Calculated properties

Q: What does PBEsol give for tetragonal Ca2InO3Cl (P4/nmm, #129)?
A: The average volume per atom is 16 Å^3/atom.

Task: estimate the PBEsol result for cubic BaSrMgWO6 (F-43m, #216).
Answer: average volume per atom 13 Å^3/atom

Task: estimate the MACE-MPA-0 (machine-learned potential) result for L21 MnPd2In (+0.75% biaxial strain in the (001) plane).
Answer: average volume per atom 17 Å^3/atom

Q: What does PET-MAD-S 1.6 (machine-learned potential) give for orthorhombic Be2Zn2STe3 (Pmm2, #25)?
A: The average volume per atom is 23 Å^3/atom.

Task: estimate the HISS+SOC result for tetragonal InAlP2 (indium aluminum phosphide) (I-42d, #122) (+1.5% biaxial strain in the (001) plane).
Answer: average volume per atom 23 Å^3/atom

Task: estimate the TPSS result for cubic SrInO3 (strontium indium oxide) (Pm-3m, #221).
Answer: average volume per atom 15 Å^3/atom

Experimentally, GaP (F-43m) at ambient pressure has a volume of 20.24 Å³/atom (diffraction).
Task: estimate the mBEEF result for hexagonal GaP (gallium phosphide) (P63/mmc, #194) (at 2 GPa).
Answer: average volume per atom 16 Å^3/atom

Task: estimate the vdW-DF-cx result for cubic Nb6VPt intermetallic (Pm-3, #200).
Answer: average volume per atom 17 Å^3/atom

Q: What does LDA give for orthorhombic YTeBr (Pmmn, #59)?
A: The average volume per atom is 32 Å^3/atom.

Task: estimate the optB88-vdW result for monoclinic SrCaGe2Se4 (P2/m, #10) (-2.4% biaxial strain in the (001) plane).
Answer: average volume per atom 25 Å^3/atom

Task: estimate the HSE06 result for Ba2SnGe (Amm2) (+0.75% biaxial strain in the (001) plane).
Answer: average volume per atom 37 Å^3/atom

Q: What does LDA give for orthorhombic AgCuAl2 intermetallic (Pmmm, #47)?
A: The average volume per atom is 14 Å^3/atom.

Task: estimate the PET-OMat-S (machine-learned potential) result for rhombohedral In3Al2PSb4 (R3m, #160) (+3% biaxial strain in the (0001) plane).
Answer: average volume per atom 33 Å^3/atom

Task: estimate the r²SCAN result for Sc2ZnSnO6 (R3) (-1% uniaxial strain along [0001]).
Answer: average volume per atom 12 Å^3/atom

As measured, GaNbO4 (C2) has a volume of 12.59 Å³/atom (diffraction).
Task: estimate the MACE-MPA-0 (machine-learned potential) result for orthorhombic GaNbO4 (gallium niobium oxide) (Cmcm, #63).
Answer: average volume per atom 13 Å^3/atom

Task: estimate the SevenNet-0 (machine-learned potential) result for hexagonal MgPd5 intermetallic (P-62m, #189).
Answer: average volume per atom 16 Å^3/atom